DFT results

Experiment gives unstrained LiIO3 (P63) a volume of 13.44 Å³/atom (diffraction). According to SCAN+rVV10, LiIO3 [P63] (-0.8% biaxial strain in the (0001) plane) has a volume of 12.6 Å³/atom.
At the DFT-PBEsol level, V3 W5 [Im3̄m] ((110) plane strained biaxially by -1.5%) shows a volume of 14.4 Å³/atom.
According to MACE-MPA-0+D3(BJ) (machine-learned potential), Mg4Pb2Se5S [C2/m] has a volume of 22.4 Å³/atom.
According to PET-OMat-S (machine-learned potential), V2N [Pnnm] has a volume of 10.5 Å³/atom.
According to EAM (force field), MoNi6Al [P4/mmm] has a volume of 11.9 Å³/atom.
According to DFT-PBEsol, Hg1 Se1 Sn1 [Cmme] (at 3 GPa) has a volume of 24.1 Å³/atom.
In the lab, YInO3 (P63cm) at ambient pressure shows a volume of 13.86 Å³/atom (diffraction). According to HISS+SOC, YInO3 [Pnma] (at 4.5 GPa) has a volume of 12.4 Å³/atom.
At the DFT-PBEsol level, Mo3Al2GaSb3 [Fmm2] shows a volume of 16.9 Å³/atom.
According to r²SCAN+D4, Cd3 Hg1 S3 Se1 [Pm] has a volume of 26.1 Å³/atom.
According to AM05, zinc-blende MgSe [F-43m] (at 1.5 GPa) has a volume of 26.2 Å³/atom.
At the PET-OMAD-S (machine-learned potential) level, Al1 As3 Ga4 N2 [C2] shows a volume of 17.1 Å³/atom.
At the vdW-DF-cx level, Mg2TiGeSe6 [R3] shows a volume of 23.0 Å³/atom.